Simulation summary

crystal; symmetry; system; functional; remark; result; measured
perovskite KTO; -; -; HSE06+D3; -; E_f -2.81 eV per atom; formation enthalpy = -1408 kJ/mol (perovskite, powder, calorimetry)
Cu2ZnSnS4 (CZTS); I-4, no. 82; -; BEEF-vdW; -; E_f -0.47 eV per atom; formation enthalpy = -467.6 kJ/mol
cubic potassium zinc fluoride; -; on the r2SCAN structure; r²SCAN with independent particles and r²SCAN's gap; -; high-frequency dielectric constant ε_∞ 2.30; electronic permittivity = 2.34 (cubic perovskite)
scheelite-type CaMoO4; I41/a; -; B3LYP; the highest polar mode's; zone-centre transverse optical phonon frequency 799 cm⁻¹; -
rock-salt strontium oxide; Fm-3m, no. 225; -; r²SCANh; -; lattice parameter a 5.151 angstrom; a = 5.162 Å (NaCl type, 298 K)
zinc-blende boron arsenide; -; -; SCAN; -; calculated minimum direct band gap 3.56 eV; smallest direct gap = 4.12 eV (298 K, ellipsometry)
nitinol austenite; -; -; MS2; -; incompressibility 167 GPa; bulk modulus = 140 GPa (B2)
La5Si3; I4/mcm, no. 140; -; rVV10; -; E_f -0.54 eV per atom; -